Computed values

When IrCuAl (F$\bar{4}$3m) is calculated with PET-OMat-S (machine-learned potential), the atomic volume is 15 Å³ per atom.
We ran DFT-PBEsol on Sc$_2$O$_3$ (R$\bar{3}$) and found that its ε$_s$ is 19. Measurements on Sc2O3 (bixbyite, Ia-3) find a static permittivity of 14.
When CdCl$_2$ (R$\bar{3}$m) (-1% biaxial strain in the (0001) plane) is calculated with r2SCAN+D3(BJ)-ATM, the ΔE vs. the undeformed cell is 1.112 meV atom⁻¹ and the avg. in-plane stress (+ = tension) is -0.720 GPa.
When beta-SnTe (-2% biaxial strain in the (001) plane) is calculated with WC, the atomic volume is 31 Å³ per atom. In experiments on unstrained SnTe (Fm-3m), the volume is 31.11 Å³/atom (diffraction).
We ran DFT-r2SCAN on BaPbZr$_2$O$_6$ (P4/mmm) and found that its formation energy per atom is -3.2 eV atom⁻¹.
We ran MACE-MPA-0 (machine-learned potential) on fluorite-type PtSn$_2$ (Fm$\bar{3}$m) and found that its G$_{VRH}$ is 23.65 GPa, its E$_{VRH}$ is 64.84 GPa, its c$_{11}$ is 132.2 GPa, its c$_{12}$ is 59.47 GPa and its c$_{44}$ is 17.61 GPa.
We ran DFT-PBEsol on MgS (P6$_3$mc) and found that its formation energy per atom is -1.4 eV atom⁻¹. In experiments on MgS (Fm-3m), the formation enthalpy is -346 kJ/mol, or -1.793 eV/atom (298.15 K).
We ran PET-OMAD-S (machine-learned potential) on wurtzite ZnO (P6$_3$mc) (-3% biaxial strain in the (11-20) plane) and found that its atomic volume is 12 Å³ per atom. When unstrained ZnO (P63mc) is measured, the volume is 11.90 Å³/atom (298 K, diffraction).
When NbSTe (R3m) is calculated with PBE+D3(BJ), the density ρ is 6.343 g/cm^3, the average nearest-neighbour interatomic distance is 2.576 Å, the a-axis lattice constant is 3.456 Å, the unit-cell edge length c is 19.17 Å and the avg. NN distance at the Nb site (3 neighbors) is 2.463 Å.
When Al$_5$BN$_6$ (P3m1) is calculated with DFT (LDA), the m$_h$* (harmonic average over directions) is 0.855 m_e.
We ran CHGNet 0.3.0 (machine-learned potential) on Zn$_2$SSe (P$\bar{4}$m2) and found that its compression modulus is 38 GPa.
We ran DFT-PBEsol on a 2D sheet of PbCl$_2$ and found that its average nearest-neighbour interatomic distance is 2.893 Å, its out-of-plane distance between the outermost atoms is 2.989 Å, its a-axis lattice constant is 4.290 Å and its avg. NN distance at the Pb site (6 neighbors) is 2.893 Å.
We ran DFT-HSE06 on TiVO$_4$ (I$\bar{4}$m2) (started as F222) and found that its maximum atom-resolved spin moment is 0.856 μ_B.
When Bi2Te3-type In$_2$Te$_3$ (R$\bar{3}$m) is calculated with DFT (LDA), the density of states within about 0.2 eV of the Fermi energy is 0.296 states/eV per atom.
We ran PBE+D2 on GaAlO3 (Cm) (+2.25% biaxial strain in the (001) plane) (remark: doubtful: it includes the strain energy of another functional's geometry) and found that its ΔE vs. the undeformed cell is 5.701 meV atom⁻¹.
When Ca2AuSbS4 (Pmmm) (at 1.5 GPa) is calculated with DFT-PBE, the density of states within about 0.2 eV of the Fermi energy is 0.115 states/eV per atom.
When Ge$_2$SbGaS$_5$ (P3m1) is calculated with DFT (LDA) (remark: doubtful: it includes the strain energy of another functional's geometry), the formation energy per atom is -0.4 eV atom⁻¹.
We ran PET-OMat-S (machine-learned potential) on rutile NbO$_2$ and found that its c$_{44}$ is 81.61 GPa, its Poisson's ratio ν$_H$ in the Hill approximation is 0.321, its longitudinal sound velocity v$_l$ (polycrystalline) is 7.962 km s⁻¹, its speed of sound (shear waves, polycrystal) is 4.091 km s⁻¹ and its Debye temperature (elastic) is 591.2 K. Experimentally, NbO2 (I41/a) has a Debye temperature of 597 K (from elastic constants, from low-temperature ultrasonic elastic constants). Experimentally, NbO2 (tetragonal, I41/a) has a Poisson's ratio of 0.318 (298 K, Hill average from single-crystal constants, ultrasonic pulse), a longitudinal speed of sound of 7.877 km/s (298 K, Hill average from single-crystal constants, ultrasonic pulse) and a transverse speed of sound of 4.041 km/s (296 K, Hill average from single-crystal constants, ultrasonic pulse).
When rock-salt TiN (Fm-3m) (+3% uniaxial strain along [001], other dimensions held) is calculated with MEAM (force field), the ΔE vs. the undeformed cell is 15.39 meV atom⁻¹ and the longitudinal stress in uniaxial tension (+) or compression (−) is 16.43 GPa.
When Si$_2$CGe (I$\bar{4}$2d) (-0.75% biaxial strain in the (100) plane) is calculated with PET-OMat-S (machine-learned potential), the atomic volume is 15 Å³ per atom.
When Ga2Al3As5 (I-4m2) (at 6 GPa) is calculated with DFT-PBE, the a-axis lattice constant is 3.960 Å, the unit-cell edge length c is 27.89 Å, the density ρ is 4.518 g/cm^3, the average nearest-neighbour interatomic distance is 2.420 Å and the avg. NN distance at the As site (4 neighbors) is 2.422 Å.
When SnPtTe$_4$ (C2/m) is calculated with PBE+D3(BJ), the atomic volume is 27 Å³ per atom.
We ran PW91 on Pt2SSe3 (C2/m) and found that its density of states within about 0.4 eV of the Fermi energy is 0.222 states/eV per atom.
When Pb4SeTe3 (P4/mmm) is calculated with DFT (LDA), the calculated VBM–CBM gap is 0.2 eV.